* PtS2 (No. 164), freestanding sheet, 1-layer-thick film: PBE+D3(BJ) CBM depth below vacuum 4.54 eV
* WO2 (No. 160), freestanding sheet, 2 layers thick: PBE+D3(BJ) CBM depth below vacuum 4.99 eV
* WS2, v_W^{×} defect in a sheet, 36-atom host supercell: LDA CBM depth below vacuum 5.56 eV
* zinc-blende Si0.5Ge0.5, (110) surface plane, 9.9-Å-thick slab passivated with hydrogen: LDA CBM depth below vacuum 3.26 eV
* 2H-Ge, (10-10) surface plane, 10.4-Å-thick slab passivated with hydrogen: PBE CBM depth below vacuum 3.58 eV
* GaIn2As3 (No. 44), (100) surface plane, 4.2 Å thick film: PBE+D3 CBM depth below vacuum 3.58 eV
* KO3Br (No. 160), (11-20) surface plane, 14.8 Å thick film: PBEsol CBM depth below vacuum 2.59 eV
* Zn3Mg4O7 (No. 12), (100) surface plane, 9.5 Å thick film: HSE06@PBE CBM depth below vacuum 2.39 eV
* tetragonal GeS2 (No. 122), (110) surface plane, 11.8 Å thick film: r²SCAN CBM depth below vacuum 4.54 eV
* GeSn2N4 (P21/m), (010) surface, 6.6 Å film: RPBE CBM depth below vacuum 5.08 eV
* BiSbSeTe2 (No. 160), freestanding sheet, 3 layers thick: PBEsol+D3(BJ) (remark: doubtful) CBM depth below vacuum 5.14 eV
* Pb6S3Se2Te (No. 12), (100) surface plane, 19.2 Å thick film: PBEsol CBM depth below vacuum 4.21 eV
* cubic BAs, (110) surface plane, 20.4 Å thick film: PBE+D3(BJ) CBM depth below vacuum 4.66 eV
* ordered Ga0.75Al0.25P0.5As0.5 (No. 8), (010) surface plane, 3.9 Å thick film: HSE06@PBE CBM depth below vacuum 3.45 eV
* PtSnSe4 (No. 74), (110) surface plane, 8.2 Å thick film: r²SCAN CBM depth below vacuum 5.26 eV
* SnSSe (No. 156), freestanding sheet, 1-layer-thick film: r2SCAN+rVV10 (remark: doubtful) CBM depth below vacuum 5.40 eV
* wurtzite CdTe, (11-20) surface plane, 4.7 Å thick film: PBE CBM depth below vacuum 3.38 eV [experiment: CdTe (F-43m): electron affinity 4.28 eV]
* rhombohedral SnCdO3, (0001) surface plane, 9.9 Å thick film: PBE CBM depth below vacuum 4.38 eV
* AlBAs2 (No. 160), (11-20) surface plane, 12.8 Å thick film: PBE CBM depth below vacuum 4.53 eV
* Ge2CO2 (No. 119), freestanding sheet, 1-layer-thick film: PBE0@PBE CBM depth below vacuum 4.89 eV
* HfSSe (P2/m), sheet, 3 layers: LDA CBM depth below vacuum 5.50 eV
* rutile (TiO2), (100) surface plane, 4.6 Å thick film: revPBE CBM depth below vacuum 4.58 eV [experiment: TiO2 (rutile, P42/mnm): electron affinity 3.9 eV (approximate)]
* B2 RbBr, (110) surface plane, 17.3 Å thick film: LDA CBM depth below vacuum 1.72 eV
* wurtzite GaAs (No. 186), (10-10) surface plane, 6.9 Å thick film: LDA CBM depth below vacuum 4.11 eV [experiment: GaAs (cubic, F-43m): electron affinity 4.07 eV]
* InGaAs2, (100) film, about 12 Å thick ({11-20} on the underlying hexagonal axes), with Sb for the outermost As: PBEsol+D3(BJ) CBM depth below vacuum 3.97 eV
* ordered In0.5Ga0.5P (No. 156), (11-20) surface plane, 8.0 Å thick film: PBEsol+D3(BJ) CBM depth below vacuum 3.72 eV
* zinc-blende InP, (110) surface plane, 16.6 Å thick film: r2SCAN+rVV10 CBM depth below vacuum 4.04 eV [experiment: electron affinity 4.4 eV ((110) face, derived from the photoelectric threshold)]
* zinc-blende AlP, (110) surface plane, 13.6 Å thick film: HSE06@PBE CBM depth below vacuum 4.38 eV
* Cs4RbF5 (C2/m), (010) surface, 6.4 Å film: HSE06@PBE CBM depth below vacuum 0.87 eV
* zinc-blende ZnSe (No. 216), (110) surface plane, 4.0 Å thick film: PBE+D3 CBM depth below vacuum 3.24 eV [experiment: electron affinity 4.12 eV ((110) face, photoemission ionisation energy minus band gap)]
* AlGaInN3 (No. 156), (11-20) surface plane, 8.2 Å thick film: PBE CBM depth below vacuum 4.38 eV
* α-AlNaO2, (11-20) surface plane, 8.6 Å thick film: optB86b-vdW CBM depth below vacuum 2.21 eV